First-principles data

rutile TiO2, (001) biaxial strain, ε = -1% by r2SCAN meta-GGA -> total energy per atom referenced to zero strain 2.549 meV/atom, mean in-plane normal stress in the tension-positive convention -3.985 GPa
Ba2PbHfO6 (P4/mmm) by SevenNet-0 (machine-learned potential) -> frequency of the lowest Γ-point optical mode (negative values denote imaginary frequencies) -48.19 cm⁻¹
Hg4Zn4S7Se (P3m1, no. 156), ε_[0001] = -1.5%, uniaxial by DFT (PBE) (remark: without LO-TO splitting) -> highest phonon wavenumber at q = 0 (without LO–TO splitting) 318 cm⁻¹
Ga4TeSe3 (P3m1), -1% biaxial strain in the (0001) plane by PET-MAD-S 1.6+D3(BJ) (machine-learned potential) -> total energy per atom referenced to zero strain 1.813 meV/atom, mean in-plane normal stress in the tension-positive convention -1.141 GPa
Li2GeS3 (Cmc2_1, no. 36) by PBE0@PBE -> calculated direct band gap 4.548 eV
NiAs-type MnTe, ε_[1-100] = -1%, uniaxial by DFT (PBE) -> atomic volume 23.1 A^3/atom [experimental value: unstrained MnTe (P63/mmc): volume 25.25 Å³/atom (diffraction)]
Sb2Te3 (Pnma, no. 62) by HSE06@PBE (remark: doubtful) -> calculated bandgap 0.65 eV [experimental value: Sb2Te3 (phase not stated): band gap 0.3 eV (thermal gap, slowly crystallized samples; zero gap also reported)]
cubic CsSnBr3 by DFT (PBE) -> harmonic average of the effective mass of holes over crystal directions 0.073 m₀